{"compound": "TlAlPAs", "space_group": "Pmm2", "system": "external pressure of 1 GPa", "method": "GGA-PBEsol", "theoretical energy band gap [eV]": 0.00}
{"compound": "chalcopyrite copper aluminum telluride", "method": "r²SCAN", "theoretical energy band gap [eV]": 1.71, "measured": "band gap = 2.06 eV"}
{"compound": "SnTaVS6", "system": "sheet", "method": "GGA-PBEsol", "density of electronic states g(E) within roughly 0.2 eV on either side of the Fermi level [states/eV per atom]": 0.538, "degree of spin polarisation around EF [%]": 66.23, "maximum spin magnetic moment on a single atom [Bohr magnetons]": 1.010}
{"compound": "SrReH9", "space_group": "P63/mmc", "method": "PET-OMat-S+D3(BJ) (machine-learned potential)", "VRH shear modulus G [GPa]": 30.34, "isotropic Young's modulus in the Voigt–Reuss–Hill (VRH) scheme [GPa]": 71.71, "stiffness matrix element C11 [GPa]": 84.36, "stiffness matrix element C12 [GPa]": 2.91, "stiffness matrix element C13 [GPa]": 19.70, "stiffness matrix element C33 [GPa]": 86.57}
{"compound": "ZrSiC2", "space_group": "Cm", "system": "external pressure of 6 GPa", "method": "GGA-PBE", "V/N [Å3/atom]": 11.9}
{"compound": "SnGeSi2O8", "space_group": "Pm", "system": "+0.75% biaxial strain in the (001) plane", "method": "rigid-ion Morse (force field)", "V/N [Å3/atom]": 9.5}
{"compound": "ScInGa2O6", "space_group": "P-3m1", "method": "mBJ", "electron band mass [m₀]": 0.43}
{"compound": "ZrTi3O8", "space_group": "P1", "method": "LDA+U", "remark": "doubtful", "electron band mass [m₀]": 3.13}
{"compound": "RuNi3Si4", "space_group": "Pm", "method": "GGA-PBE", "V/N [Å3/atom]": 12.6}
{"compound": "GaB3N2P2", "space_group": "R3m", "method": "vdW-DF-C09", "electron band mass [m₀]": 0.49}
{"compound": "Co2Ni3CuAl6", "space_group": "Cm", "system": "-4.5% uniaxial strain parallel to [001]", "method": "GGA-PBE", "density of electronic states g(E) within roughly 0.4 eV on either side of the Fermi level [states/eV per atom]": 0.486, "E_strain [meV/atom]": 18.07, "uniaxial stress (tension positive) [GPa]": -10.95}
{"compound": "Cd5S2Se2Te", "space_group": "I-4m2", "system": "external pressure of 1 GPa", "method": "GGA-PBEsol", "V/N [Å3/atom]": 27.5}
{"compound": "IrAs", "space_group": "P63/mmc", "method": "MACE-MPA-0 (machine-learned potential)", "E_form [eV atom⁻¹]": -0.13}
{"compound": "hexagonal indium(III) nitride", "method": "HSE03", "theoretical direct gap Eg,dir [eV]": 0.536, "measured": "band gap = 0.7 eV (300 K, direct)"}
{"compound": "NiSb", "space_group": "Fm-3m", "method": "MACE-MPA-0 (machine-learned potential)", "E_form [eV atom⁻¹]": 0.01, "measured": "NiSb (P63/mmc): formation enthalpy = -0.34 eV/atom (298 K, thermochemical tables)"}
{"compound": "SnSTe", "system": "sheet, on the lattice of MoSTe", "method": "GGA-PBE", "remark": "doubtful", "work function [eV]": 5.47}
{"compound": "Si3H", "space_group": "P-3m1", "system": "(0001) plane strained biaxially by +2%, remaining dimensions unchanged", "method": "rev-vdW-DF2", "theoretical direct gap Eg,dir [eV]": 1.068}
{"compound": "hexagonal cadmium(II) telluride", "system": "+1% (0001) biaxial strain", "method": "Stillinger-Weber (force field)", "V/N [Å3/atom]": 34.9, "measured": "unstrained CdTe (F-43m): volume = 34.01 Å³/atom (diffraction)"}
{"compound": "RuVO4", "space_group": "Cmmm", "system": "on the lattice of RuNbO4", "method": "LAK", "density of electronic states g(E) within roughly 0.2 eV on either side of the Fermi level [states/eV per atom]": 0.172, "degree of spin polarisation around EF [%]": -50.72, "maximum spin magnetic moment on a single atom [Bohr magnetons]": 1.513}
{"compound": "InGaAl2S5O", "space_group": "P1", "method": "GGA-PBEsol", "unit-cell parameter a [Å]": 7.305, "b-axis lattice constant [Å]": 7.757, "c-axis lattice parameter [Å]": 7.860, "density [g cm⁻³]": 3.674, "avg. NN distance rNN [Å]": 2.154, "shortest In–neighbor distance in the first coordination shell [Å]": 2.088}
{"compound": "Si2GeSn", "space_group": "P3m1", "system": "+2% (0001) biaxial strain", "method": "GFN1-xTB (tight binding)", "remark": "without LO-TO splitting", "highest optical phonon frequency at Γ [1/cm]": 367}
{"compound": "Mo3WS8", "space_group": "Imm2", "system": "+1.5% uniaxial strain parallel to [100]", "method": "GFN1-xTB (tight binding)", "remark": "doubtful: it relaxed to a cell whose proportions differ from the given one's by over 8%", "electron band mass [m₀]": 0.81}
{"compound": "KMnPdF5", "space_group": "Imma", "method": "PBE+U", "unit-cell parameter a [Å]": 6.384, "b-axis lattice constant [Å]": 7.609, "c-axis lattice parameter [Å]": 10.84}
{"compound": "gamma-CuBr", "space_group": "F-43m", "system": "+2% uniaxial strain along [111]", "method": "GFN1-xTB (tight binding)", "theoretical direct gap Eg,dir [eV]": 2.166, "measured": "unstrained CuBr (cubic, F-43m): band gap = 2.94 eV (293 K)"}